Crystal; Symmetry; experiment; Functional; Result
cubic intermetallic NaCd3; Pm-3m, no. 221; -; PET-MAD-S 1.6 (machine-learned potential); "arithmetic mean of the Voigt and Reuss shear moduli 12.37 GPa; Young's modulus (Voigt–Reuss–Hill average) 33.05 GPa; elastic modulus C11 46.91 GPa; elastic modulus C12 26.91 GPa; elastic modulus C44 14.26 GPa; Hill-averaged Poisson ratio 0.336"
cubic mercury telluride HgTe; F-43m, no. 216; shear modulus = 14.7 GPa, Young's modulus = 39.4 GPa (290 K, Hill average from single-crystal stiffnesses), Poisson's ratio = 0.344 (isotropic average of measured elastic constants), longitudinal speed of sound = 2.76 km/s (298 K); Stillinger-Weber (force field); "arithmetic mean of the Voigt and Reuss shear moduli 14.42 GPa; Young's modulus (Voigt–Reuss–Hill average) 38.85 GPa; energy relative to wurtzite 0.00 meV per atom; Hill-averaged Poisson ratio 0.347; longitudinal acoustic velocity (polycrystalline average) 2.759 km s⁻¹; polycrystalline shear wave velocity 1.336 km s⁻¹"
trigonal ordered Ga0.5Al0.5As; P3m1, no. 156; -; DFT (PBEsol); "arithmetic mean of the Voigt and Reuss shear moduli 40.07 GPa; Young's modulus (Voigt–Reuss–Hill average) 101.1 GPa; elastic modulus C11 130.0 GPa; elastic modulus C12 47.46 GPa; elastic modulus C13 32.86 GPa"
TaMo2CN2; P-6m2; -; PET-OMAD-S (machine-learned potential); "arithmetic mean of the Voigt and Reuss shear moduli 197.3 GPa; Young's modulus (Voigt–Reuss–Hill average) 495.5 GPa; elastic modulus C11 564.4 GPa; elastic modulus C12 198.3 GPa; elastic modulus C13 201.8 GPa; elastic modulus C33 727.4 GPa"
monoclinic barium hafnium tin oxide Ba4HfSnO8; C2/m, no. 12; -; SevenNet-0 (machine-learned potential); "arithmetic mean of the Voigt and Reuss shear moduli 49.24 GPa; Young's modulus (Voigt–Reuss–Hill average) 126.4 GPa; Hill-averaged Poisson ratio 0.284; longitudinal acoustic velocity (polycrystalline average) 4.912 km s⁻¹; polycrystalline shear wave velocity 2.699 km s⁻¹; elastic Debye temperature θ_D 347.7 K"
Pt2TiSi; Pmc21; -; PET-OMAD-S (machine-learned potential); "arithmetic mean of the Voigt and Reuss shear moduli 62.52 GPa; Young's modulus (Voigt–Reuss–Hill average) 168.6 GPa"
monoclinic Ge11C; Cm, no. 8; -; SevenNet-0 (machine-learned potential); "arithmetic mean of the Voigt and Reuss shear moduli 17.23 GPa; Young's modulus (Voigt–Reuss–Hill average) 46.57 GPa; Hill-averaged Poisson ratio 0.351; estimated Vickers hardness (empirical correlation) 2.602 GPa; longitudinal acoustic velocity (polycrystalline average) 3.763 km s⁻¹; polycrystalline shear wave velocity 1.802 km s⁻¹"
rhombohedral gallium lutetium oxide Ga3LuO6; R3, no. 146; -; MACE-MPA-0 (machine-learned potential); "arithmetic mean of the Voigt and Reuss shear moduli 68.75 GPa; Young's modulus (Voigt–Reuss–Hill average) 182.4 GPa; elastic modulus C11 302.5 GPa; elastic modulus C12 157.2 GPa; elastic modulus C13 105.7 GPa; elastic modulus C33 252.0 GPa"